luzonite-type InGa3P4 in P-43m | HSEsol | calculated E_g (direct) 2.018 eV
Sn2Si4C3Ge3 in P3m1 | WC | average DOS within approximately ±0.4 eV of the Fermi level 0.219 states/eV per atom
In2AlAs2Sb in Imm2, -3% uniaxial strain along [001], other dimensions held | DFT-PBEsol | strain energy per atom 6.222 meV/atom | uniaxial stress σ (positive in tension) -2.374 GPa
NaLi2F3 in I4/mmm, -1% uniaxial strain along [001] | DFT-PBE | strain energy per atom 0.407 meV/atom | uniaxial stress σ (positive in tension) -0.929 GPa
wurtzite AlP | hybrid DFT (HSE06) | calculated E_g (direct) 3.278 eV; vs lab value: AlP (F-43m): smallest direct gap 3.62 eV (experimental value from Madelung's handbook)
Zn4GeSiO8 in I-4, under uniaxial strain of +1.5% in the [100] direction | DFT-PBEsol | unit cell dimension c 6.505 angstrom | density 4.947 g/cc | mean nearest-neighbour distance 1.779 angstrom | minimum first-shell distance around Ge 1.763 angstrom | distance from germanium to the furthest atom in its first coordination sphere 1.763 angstrom | mean ε_trans -0.622 %
ZrTiGeSi3 in C2, -1% biaxial strain in the (001) plane | DFT (LDA) | average DOS within approximately ±0.2 eV of the Fermi level 0.346 states/eV per atom | strain energy per atom 3.567 meV/atom | ⟨σ_∥⟩ (tension positive) -3.460 GPa
RuAl2 in I4/mmm, under uniaxial strain of -1.5% in the [100] direction | DFT-PBEsol (remark: without LO-TO splitting) | highest phonon wavenumber at q = 0 (without LO–TO splitting) 452 cm⁻¹
Ge5Si3 in P3m1 | DFT-PBE | hole effective mass m_h* harmonically averaged over directions 0.101 m0
Sr2RuBiO6 in P4/mmm | DFT-PBE | density 6.525 g/cc | mean nearest-neighbour distance 2.193 angstrom | unit cell dimension a 4.201 angstrom | unit cell dimension c 8.382 angstrom | mean distance between the bismuth site and the 6 closest atoms 2.150 angstrom
wurtzite GaN in P63mc | r2SCAN+D3(BJ) (remark: doubtful: it includes the strain energy of another functional's geometry) | E_form -0.7 eV/atom; vs lab value: formation enthalpy -37.7 kcal/mol (N2 equilibrium pressure)
Mg4CdZnO6 in P2/m, at 4 GPa | DFT-PBEsol (remark: without LO-TO splitting) | highest phonon wavenumber at q = 0 (without LO–TO splitting) 626 cm⁻¹